r²SCAN+rVV10 run on monoclinic Ag2GeS3 [Cc, monoclinic] finished: computed VBM–CBM gap = 0.8 eV; vs lab value: Ag2GeS3 (Cmc21): band gap = 1.98 eV (optical absorption edge)
r2SCAN meta-GGA run on IrCu [Pm-3m] finished: formation energy from the elements = 0.3 eV atom⁻¹
DFT-LDA run on trigonal HfMo3Se2Te6 [P3m1, trigonal], under uniaxial strain of +2.4% in the [0001] direction finished: DOS within ~0.4 eV of EF = 0.269 states/eV per atom
SCAN+rVV10 run on tetragonal Cs2RhCl5 [P4/mmm, tetragonal] (remark: doubtful) finished: spin polarization around the Fermi energy = -35.09 %
r2SCAN meta-GGA run on HfRhPb [Pnma], on the lattice of HfRhGe finished: DOS within ~0.4 eV of EF = 0.438 states/eV per atom, shear modulus (VRH average) = 71.39 GPa, aggregate Young's modulus Y (VRH) = 198.2 GPa, νH = 0.388, longitudinal sound velocity vl (polycrystalline) = 4.862 km/s, polycrystalline shear wave velocity = 2.077 km/s
PET-OMat-S (machine-learned potential) run on trigonal Zr3Si5C8 [P3m1, trigonal] finished: second-order elastic constant C44 = 25.91 GPa, νH = 0.338, longitudinal sound velocity vl (polycrystalline) = 7.685 km/s, polycrystalline shear wave velocity = 3.800 km/s, ΘD (elastic) = 543.5 K
DFT (PBEsol) run on rhombohedral GdTlS2 [R-3m, rhombohedral] finished: shear modulus (VRH average) = 27.69 GPa, aggregate Young's modulus Y (VRH) = 70.05 GPa, second-order elastic constant C11 = 87.87 GPa, second-order elastic constant C12 = 25.80 GPa, second-order elastic constant C13 = 33.76 GPa, second-order elastic constant C33 = 84.94 GPa
PET-OMAD-S+D3(BJ) (machine-learned potential) run on CdZn3S3Se [Cm] finished: volume per atom = 21 A^3/atom
HSE06 hybrid DFT run on monoclinic Na2AlScTe4 [P2/m, monoclinic] finished: computed VBM–CBM gap = 0.6 eV
HSE06 hybrid DFT run on orthorhombic Pt3AgCu2Al2 [Pmmm, orthorhombic] finished: volume per atom = 14 A^3/atom
HSE06 hybrid DFT run on trigonal Ca2PdAu3In2 [P3m1, trigonal] finished: formation energy from the elements = -0.7 eV atom⁻¹
SevenNet-l3i5+D3(BJ) (machine-learned potential) run on Ba3Mg2Cu2Bi4 [P-3m1], -2% biaxial strain in the (0001) plane finished: volume per atom = 31 A^3/atom
SCAN run on tetragonal Ca2IrZnC [P4/mmm, tetragonal], P = 5 GPa finished: DOS within ~0.2 eV of EF = 0.424 states/eV per atom
r2SCAN meta-GGA run on tetragonal Rb2TeCl4Br2 [I4/mmm, tetragonal], under uniaxial strain of +0.8% in the [110] direction finished: volume per atom = 32 A^3/atom
HSE06 hybrid DFT run on monoclinic LuNbSe4 [C2/c, monoclinic] finished: computed VBM–CBM gap = 0.3 eV
PET-OMAD-S (machine-learned potential) run on In5GaP4Sb2 [Pm] finished: ΘD (elastic) = 246.5 K
MACE-MPA-0 (machine-learned potential) run on monoclinic HfNb3Si2Ge2 [Pm, monoclinic], sheared by +2.4% between the [001] and [010] axes finished: strain-induced change in total energy = 3.787 meV per atom, σ_shear = 3.069 GPa
PET-MAD-S 1.6 (machine-learned potential) run on trigonal Sn3Sb2Se6 [P-31m, trigonal] finished: formation energy from the elements = -0.3 eV atom⁻¹
r²SCAN0 run on wurtzite InAs [P63mc, hexagonal] finished: computed smallest direct gap = 1.470 eV; vs lab value: InAs (wurtzite, P63mc): band gap = 0.48 eV (nanostructure, 10 K, polarized photocurrent spectroscopy)
SOGGA11 run on orthorhombic MgIn2SiSn2 [Ibam, orthorhombic] finished: DOS within ~0.4 eV of EF = 0.390 states/eV per atom
r2SCAN meta-GGA run on rhombohedral PdPt2Si4 [R-3m, rhombohedral], (0001) in-plane biaxial strain of -1.6% finished: a-axis lattice constant = 3.794 Å, length of lattice vector c = 26.24 Å, ρ = 9.271 g/cm^3, average nearest-neighbor distance ⟨dNN⟩ = 2.465 Å, minimum first-shell coordination distance d_min of Si = 2.390 Å, largest Si–ligand distance in the first coordination shell = 2.652 Å
PET-MAD-S 1.6+D3(BJ) (machine-learned potential) run on rhombohedral GeBi6Te10 [R-3m, rhombohedral], (0001) in-plane biaxial strain of -2.4% finished: volume per atom = 33 A^3/atom
HSE06 hybrid DFT run on tetragonal AgCuHgGeS4 [I-4, tetragonal], under uniaxial strain of -1% in the [100] direction finished: volume per atom = 22 A^3/atom
vdW-DF2 run on rhombohedral In7PAs4Sb2 [R3m, rhombohedral] finished: computed VBM–CBM gap = 0.0 eV